Te₂Se (P6₃mc, No. 186) by MACE-MPA-0+D3(BJ) (machine-learned potential) (remark: doubtful: it relaxed to a cell whose proportions differ from the given one's by over 8%) -> volume 28.6 Å³/atom
CdSnF6 (R-3) by DFT-PBEsol (remark: doubtful) -> volume 15.2 Å³/atom [measured: volume 15.06 Å³/atom (diffraction)]
RuRh₆Cr (P4/mmm, No. 123) by MS-PBEl (remark: doubtful) -> volume 13.6 Å³/atom
Ru₄VGe₃ (I4/mmm, No. 139) by DFT-PBEsol -> volume 13.4 Å³/atom
Al₃InAs₄ (P2/c, No. 13) by DFT-PBEsol -> volume 19.3 Å³/atom
Ga₆P₄SbAs (C222, No. 21) by DFT-PBEsol -> volume 21.8 Å³/atom
MgLi₂Br₄ (Cmmm, No. 65), uniaxial strain ε = -0.8% along [010] by DFT-PBEsol -> volume 22.8 Å³/atom
SnMg₃Se₂Te₂ (P4/mmm, No. 123) by PET-OMAD-S (machine-learned potential) -> volume 24.7 Å³/atom
VWSSe₃ (P3m1, No. 156) by rev-vdW-DF2 -> volume 19.4 Å³/atom
Al₄CN₂O (I-42m, No. 121) by B3LYP -> volume 10.9 Å³/atom
MgCd3SeTe3 (Cm) by PET-OMAD-S+D3(BJ) (machine-learned potential) -> volume 31.1 Å³/atom
Ta5Mo (Cmmm), at 12 GPa by EAM (force field) -> volume 16.6 Å³/atom
C6H7ClO3 (P1) by r2SCAN+D3(BJ) -> volume 9.2 Å³/atom
SnTl₂Se₃ (P-1, No. 2) by PET-OMAD-S (machine-learned potential) -> volume 29.2 Å³/atom [measured: SnTl2Se3 (Pnma): volume 29.10 Å³/atom (diffraction)]
Y₈AsP₃Sb₄ (I4/mmm, No. 139) by PBEsol+SOC -> volume 25.6 Å³/atom
AuGa (Pnma) by PET-MAD-S 1.6 (machine-learned potential) -> volume 17.8 Å³/atom [measured: volume 17.14 Å³/atom (diffraction)]